Compound & Space group & System & Functional & Remark & Result & experiment \\
\hline
AuKCl4 & P21/c & under uniaxial strain of +1.6% in the [010] direction & HSE06@PBE & - & calculated direct gap E$_{g}$,dir 2.782 eV & - \\
BeCN2 & I-42d & - & PBE0 & - & calculated direct gap E$_{g}$,dir 6.676 eV & - \\
ordered In$_{0.4}$Al$_{0.6}$P$_{0.4}$Sb$_{0.6}$ & R3m & - & r2SCANh & - & calculated direct gap E$_{g}$,dir 0.613 eV & - \\
wurtzite InAs & P6$_{3}$mc & +1.6% biaxial strain in the (10-10) plane & HSE06 & - & calculated direct gap E$_{g}$,dir 0.258 eV & InAs (wurtzite, P63mc): band gap 0.48 eV (nanostructure, 10 K, polarized photocurrent spectroscopy) \\
ordered HgSn$_{0.5}$Ge$_{0.5}$P$_{2}$ & I-4 & - & QSGW & - & calculated direct gap E$_{g}$,dir 0.707 eV & - \\
ScSCl & Pmmn & - & HSE06+D3 & - & calculated direct gap E$_{g}$,dir 3.171 eV; Voigt–Reuss–Hill shear modulus 18.91 GPa; VRH Young's modulus 45.94 GPa; Hill-averaged Poisson ratio 0.215 & - \\
YbLa$_{2}$O$_{4}$I & P4/mmm & +3% biaxial strain in the (001) plane, other dimensions held & HSE06 & 4f levels left out & calculated direct gap E$_{g}$,dir 4.027 eV; strain energy 22.00 meV/atom; mean in-plane stress σ$_{∥}$ (positive = tensile) 5.803 GPa & - \\
Sn$_{2}$ZnO$_{3}$ & P2$_{1}$/m & - & HSE06 & - & calculated direct gap E$_{g}$,dir 1.384 eV; hole effective mass (harmonic mean over directions) 0.708 m_e & - \\
C$_{4}$H$_{5}$N$_{3}$O$_{2}$ & P1 & +2% uniaxial strain along [010], other dimensions held & r2SCAN & - & calculated direct gap E$_{g}$,dir 2.568 eV & - \\
ordered SrYO$_{2}$I$_{0.5}$Br$_{0.5}$ & P4mm & - & HSE06 & - & calculated direct gap E$_{g}$,dir 3.960 eV & - \\
Mg$_{2}$LuBiO$_{6}$ & R3 & - & HSEsol & - & calculated direct gap E$_{g}$,dir 3.634 eV & - \\
Ga$_{4}$Al$_{3}$Sb$_{4}$As$_{3}$ & R3m & - & HSE06 & - & calculated direct gap E$_{g}$,dir 0.389 eV & - \\